Computed values

compound & symmetry & system & method & result & measured \\
\hline
Cs3H2F & Cmcm & - & GW (G₀W₀@PBEsol) & calculated minimum direct band gap 4.761 eV; median optical excitation energy 13.14 eV & - \\
lead hafnium oxide (PbHfO$_3$) & P4mm & - & WC & calculated minimum direct band gap 2.568 eV & PbHfO3 (perovskite, Pbam): band gap = 3.4 eV (optical measurement) \\
BrCl$_5$Cs$_2$Ni & I4mm & +2.4% biaxial strain parallel to (001), zero out-of-plane strain & HSE & calculated minimum direct band gap 1.880 eV; E(ε) − E(0) 1.985 meV per atom; mean in-plane stress σ$_∥$ (positive = tensile) 0.483 GPa & - \\
FH$_6$NSi & R3m & - & rev-vdW-DF2 & calculated minimum direct band gap 4.887 eV & - \\